Simulation summary

We ran SevenNet-0 (machine-learned potential) on Pd6In3HfGa2 (Cmmm) and found that its volume is 17.1 Å³ per atom.

When Ti3MoSi2 (P-3m1) is calculated with r2SCAN meta-GGA, the ρph(300 K) in the ab plane is 65.93 μΩ cm, the c-axis resistivity due to electron-phonon scattering at room temperature is 40.34 μΩ cm, the electron-phonon coupling strength λ is 0.580 and the average distance an electron travels between collisions at room temperature is 2.840 nm.

When TiSe2 (P63mc) is calculated with HSE06+D3(BJ), the volume is 20.6 Å³ per atom. Experimentally, TiSe2 (P-3m1) has a volume of 21.80 Å³/atom (diffraction).

We ran DFT (PBEsol) on Fr2KInH2F4 (I4/mmm) and found that its lowest zone-center optical phonon frequency (negative if imaginary) is 43.14 1/cm, its average electronic part of the relative permittivity is 2.708, its isotropically averaged refractive index n(λ → ∞) is 1.646 and its optical anisotropy Δn (ne − no) is 0.025.

We ran r2SCAN meta-GGA on AuIn5 (P4/mmm) and found that its DOS within ~0.2 eV of EF is 0.393 states/eV per atom.

We ran HSE06 hybrid DFT on SrB2ZrS3O3 (P1) and found that its average electron effective mass is 1.77 m_0.

When Ga2Se3 (I41md) (+1.2% biaxial strain in the (001) plane) is calculated with r2SCAN+D3(BJ)-ATM, the calculated band-gap energy is 2.26 eV. In the lab, unstrained Ga2Se3 (phase not stated) shows a band gap of 1.9 eV.

We ran DFT (PBEsol) on AgCu2AlS4 (I-42m) and found that its volume is 18.7 Å³ per atom.